First-principles data

r2SCAN+D3(BJ) gives a neutral H interstitial in HfZrS2Te2 [Pm] (24-atom cell) a density of states N(E) averaged over approximately EF ± 0.4 eV of 0.246 states/eV per atom.
LDA gives the (001) surface of argutite (GeO2) (8.7 Å film) (remark: doubtful: it includes the strain energy of another functional's geometry) a surface formation energy of 2.53 J m⁻².
LDA predicts that 3R-WS2 [R3m] (remark: doubtful: it includes the strain energy of another functional's geometry) has an E_form of -1.02 eV/atom. As measured, WS2 (P63/mmc) has a formation enthalpy of -259.4 kJ/mol (thermochemical tables).
PBEsol gives Pb2SnSe2Te (010) [Imm2, orthorhombic] (9.3 Å film) an E_vac − E_CBM of 3.88 eV.